GGA-PBEsol run on HfZrTi2O8 (No. 6), +1.5% uniaxial deformation along [010], cell otherwise fixed finished: orientationally averaged effective hole mass (harmonic average) = 2.587 m_0, E_strain = 1.726 meV per atom, longitudinal stress in uniaxial tension (+) or compression (−) = 2.042 GPa
r²SCAN run on Ba2Ni5Ge4 (No. 12), under biaxial strain of -1.6% in the (010) plane finished: longest Ba bond length in the first coordination shell = 4.064 Å, (010) out-of-plane strain = 0.842 %
GFN1-xTB (tight binding) run on CuBr2 (No. 123) finished: elastic tensor component C44 = -1.96 GPa
GFN1-xTB (tight binding) run on 2H-SiC (No. 186), under biaxial strain of -0.75% in the (0001) plane finished: average volume per atom = 11.2 Å³ per atom; vs measured: unstrained SiC (P63mc): volume 10.34 Å³/atom (diffraction)
r²SCAN run on Ru2P (No. 225) finished: lowest zone-center optical phonon frequency (negative if imaginary) = 202.9 1/cm
LDA run on WMoO6 (No. 103), under biaxial strain of -0.8% in the (001) plane finished: average volume per atom = 12.5 Å³ per atom
GGA-PBEsol run on PtGe2 (No. 58), sheared by +4.5% between the [010] and [100] axes finished: DOS near E_F (about ±0.2 eV) = 0.366 states/eV per atom
MEAM (force field) run on MnFe2Co (C2/m) finished: average volume per atom = 11.7 Å³ per atom
GGA-PBEsol run on spinel MgSc2S4, under biaxial strain of +3% in the (001) plane finished: average volume per atom = 21.4 Å³ per atom; vs measured: unstrained MgSc2S4 (Fd-3m): volume 21.43 Å³/atom (diffraction)
PBE+D3(BJ) run on ReSnS2Se2 (No. 156), under 1.5 GPa finished: DOS near E_F (about ±0.2 eV) = 0.469 states/eV per atom
SevenNet-l3i5 (machine-learned potential) run on SnSi3Ge4 (R3m), -1.5% biaxial strain in the (0001) plane finished: E_strain = 4.241 meV per atom, direction-averaged in-plane stress σ_ip (positive for tension) = -1.966 GPa
GGA-PBE run on HfNbS4, free-standing 2D crystal, isotropic in-plane strain of -2% finished: DOS near E_F (about ±0.2 eV) = 0.337 states/eV per atom
LDA run on Sc3V3Tl2C2 (No. 115), under biaxial strain of -0.5% in the (110) plane finished: DOS near E_F (about ±0.2 eV) = 0.618 states/eV per atom, spin polarization around the Fermi energy = -14.27 %, maximum site-projected spin moment = 1.138 μB
r²SCAN run on CaB6 (No. 221), -2.25% uniaxial deformation along [001] finished: E_strain = 7.475 meV per atom, longitudinal stress in uniaxial tension (+) or compression (−) = -10.55 GPa
GFN1-xTB (tight binding) run on BP (No. 194) finished: K_0 = 77 GPa; vs measured: BP (F-43m): bulk modulus 173 GPa
r²SCAN run on Ga2PAs (No. 115) finished: K_0 = 80 GPa
r²SCAN run on Sr2SnTiO6 (No. 123) finished: calculated band gap E_g = 3.35 eV
r2SCAN+D3(BJ) run on HgBe3S2Se2 (No. 25) (remark: doubtful: it includes the strain energy of another functional's geometry) finished: E_form = -0.81 eV per atom
GGA-PBEsol run on Sc2GeSiO7 (No. 8) (remark: doubtful) finished: orientationally averaged effective hole mass (harmonic average) = 2.758 m_0
r²SCAN run on In3Al2As3P2 (R3m) finished: average volume per atom = 25.1 Å³ per atom
MACE-MPA-0 (machine-learned potential) run on GeSiO4 (No. 82) finished: average volume per atom = 16.3 Å³ per atom
B3LYP run on CdZn2SeTe2 (No. 156) finished: calculated minimum direct band gap = 1.421 eV
PET-OMat-S (machine-learned potential) run on Al4Ga3Sb5As2 (No. 160) finished: Voigt–Reuss–Hill shear modulus = 29.23 GPa, Young's modulus E in the Hill approximation = 73.33 GPa, elastic tensor component C11 = 92.44 GPa, elastic tensor component C12 = 29.97 GPa, elastic tensor component C13 = 24.86 GPa, elastic tensor component C33 = 103.3 GPa
GGA-PBE run on Zn3S2Te (P3m1) (remark: without LO-TO splitting) finished: top zone-centre optical mode = 314 1/cm